Computed values

[LDA] hexagonal molybdenum ditelluride, +1.5% strain along [11-20], no Poisson relaxation: calculated bandgap energy = 0.72 eV [lab value: unstrained MoTe2 (2H, P63/mmc): band gap 1.0 eV]
[PBE] Ge2SSe, two-dimensional crystal: mh* (harmonic average over directions) = 0.315 m0
[LDA] germanium telluride (GeTe) (F-43m): formation energy from the elements = 0.27 eV/atom [lab value: GeTe (R3m): formation enthalpy -49.6 kJ/mol (at 298 K)]
[PBEsol] fcc cobalt: bulk modulus = 237 GPa [lab value: bulk modulus 182 GPa (300 K)]
[MS2] cubic cesium cadmium chloride: elastic constant C44 = 14.08 GPa, Voigt-Reuss-Hill Poisson ratio ν_VRH = 0.296, longitudinal wave velocity of the polycrystalline aggregate = 3.737 km s⁻¹, polycrystalline transverse sound velocity = 2.012 km s⁻¹, Debye temperature from elastic wave velocities = 217.2 K
[LDA (VWN)] YLuO3 (P-3m1): calculated bandgap energy = 3.98 eV
[PBE] CuCo7 (P4/mmm): average volume per atom = 11.1 Å³/atom
[PBE] Ru4PtCu4Al3 (Cm), under biaxial strain of -1% in the (001) plane: calculated bandgap energy = 0.00 eV
[PBE] beta-tin nitride: average volume per atom = 17.2 Å³/atom
[LDA] WMo3N4 (P-3m1): a-axis lattice constant = 2.822 Å, cell length c = 11.30 Å, mass density = 11.25 g/cm³, mean NN distance = 2.142 Å
[PET-MAD-S 1.6 (machine-learned potential)] PtAg2H2 (Immm): average volume per atom = 11.9 Å³/atom
[PBE] Sr2SnTiO6 (Fm-3m): average volume per atom = 13.2 Å³/atom
[LDA] Nb2S3Te (Imm2): average volume per atom = 20.6 Å³/atom
[PBEsol] TiW (Cmmm), under biaxial strain of -1% in the (001) plane (remark: doubtful): energy difference ΔE with respect to the unstrained lattice = 3.378 meV/atom
[r2SCAN] HfRhGe (P-62m), under biaxial strain of +1% in the (0001) plane: relative change in the (0001) interplanar spacing = -1.231 %
[PBE] bismuth niobate (BiNbO4) (P-4m2): average volume per atom = 12.8 Å³/atom [lab value: BiNbO4 (P-1): volume 13.55 Å³/atom (diffraction)]
[PBEsol] MoSiC2 (R3m): average volume per atom = 11.5 Å³/atom
[PET-OMat-S (machine-learned potential)] Cd3Al2Pb3C2 (P-6m2), pressurized to 3 GPa: average volume per atom = 22.5 Å³/atom
[PBEsol] SnSiC2 (P63mc), P3m1 atomic arrangement with 50% mixed pairs: energy relative to the P3m1 ordering with 25% unlike pairs = -8.678 meV/atom
[BLYP] SiSn (R3m): calculated lowest direct bandgap = 0.522 eV
[PBE] Rb2Pd3Te4 (Fddd), +2% [100] uniaxial strain: average volume per atom = 33.4 Å³/atom
[PBE] Ge3Si3N8 (P-6), under biaxial strain of +1% in the (0001) plane: energy difference ΔE with respect to the unstrained lattice = 3.117 meV/atom, average in-plane normal stress (+ tensile, − compressive) = 4.455 GPa
[PBE] cubic Laves phase HfMo2: average volume per atom = 18.1 Å³/atom [lab value: volume 17.93 Å³/atom (diffraction)]
[PBE+U] Na4Cr5O12 (P-3): highest spin moment of any atom = 2.500 Bohr magnetons
[optB88-vdW] 1T-titanium diselenide (remark: without LO-TO splitting): highest-frequency Γ mode without LO–TO splitting = 276 cm⁻¹
[AM05] BiCuSeO (P4/nmm), -1.6% [100] uniaxial strain: calculated lowest direct bandgap = 0.277 eV
[LDA] TaRu2Al (P4/mmm): formation energy from the elements = -0.64 eV/atom
[MS2] KLaTi2O6 (Fm-3m) (remark: doubtful): mh* (harmonic average over directions) = 1.221 m0
[PBE] Co3NiSi8 (Pm-3m), under biaxial strain of -4.5% in the (110) plane: average volume per atom = 12.2 Å³/atom
[HSE06] AlBN2 (P-4m2), +2% biaxial strain parallel to (110), zero out-of-plane strain: calculated lowest direct bandgap = 4.378 eV
[PBE] Zn3InScO6 (R3m): electron band mass = 0.22 m0
[PBEsol] Pb4ZrO6 (R-3c): mass density = 9.451 g/cm³, mean NN distance = 2.262 Å, a-axis lattice constant = 10.09 Å, cell length c = 12.15 Å, average first-shell bond length around the Pb site = 2.720 Å